Computed values

## hcp Pd (P63/mmc)
r²SCAN results
average volume per atom: 15 Å³ per atom
measured: Pd (Fm-3m): volume 14.71 Å³/atom (diffraction)

## InCuO (indium copper oxide) (Cmme)
PBEsol results
average volume per atom: 17 Å³ per atom

## Co₂ZrSi₂ (cobalt zirconium silicide) (I4/mmm)
RPBE results
average volume per atom: 14 Å³ per atom

## CaCrMoO₆ (calcium chromium molybdenum oxide) (P312)
MACE-MPA-0 (machine-learned potential) results
average volume per atom: 13 Å³ per atom

## Sn₈S₂Se₃Te₃ (Pmm2), +1% biaxial strain in the (010) plane
PBE results
average volume per atom: 30 Å³ per atom

## L12 LaSn₃
PBEsol results
average volume per atom: 27 Å³ per atom
measured: volume 27.17 Å³/atom (diffraction)

## TaZrTi₂N₄ (tantalum zirconium titanium nitride) (C2/m)
r²SCAN results
average volume per atom: 10 Å³ per atom

## gamma-GaSe (R3m), +0.75% biaxial strain in the (0001) plane
MACE-MPA-0+D3(BJ) (machine-learned potential) results
average volume per atom: 25 Å³ per atom
measured: unstrained GaSe (P63/mmc): volume 24.13 Å³/atom (diffraction)